Relaxed structures from a DFT study of diamond (Fd-3m) with As on 3.12% of the C sites (5.5×10²¹ cm⁻³); periodic array of neutral dopants, at the undoped r2SCAN lattice

They can include metastable forms, forms that only their symmetry keeps from distorting, and reference structures, such as a clean host or a free molecule. Many lattices were held, and may come from another functional.

A doped cell (C31As), relaxed in r2SCAN on the undoped crystal's lattice:
{"group": "I-43m", "cell": {"a": 7.119}, "sites": [["As", "2a", 0, 0, 0], ["C", "6b", 0, 0, 0.5], ["C", "8c", 0.1433, 0.1433, 0.8567], ["C", "24g", 0.0025, 0.2548, 0.7452], ["C", "24g", 0.122, 0.122, 0.3761]]}
